Simulation summary

Pd3Cu2 (R-3m), at 8 GPa by HISS -> computed bandgap energy 0.0 eV
HP-Bi2O3, -1.6% biaxial strain in the (0001) plane by PET-OMat-S (machine-learned potential) -> mean atomic volume 16 Å^3/atom [experiment: unstrained Bi2O3 (P-421c): volume = 16.88 Å³/atom (diffraction)]
fluorite-type SrCl2 (Fm-3m, #225), +1.2% biaxial strain in the (111) plane by PBEsol -> mean atomic volume 28 Å^3/atom [experiment: unstrained SrCl2 (Fm-3m): volume = 28.23 Å³/atom (diffraction)]
Zr3SSe5 (P3m1, #156), at 4 GPa by evGW@r2SCAN -> computed bandgap energy 0.6 eV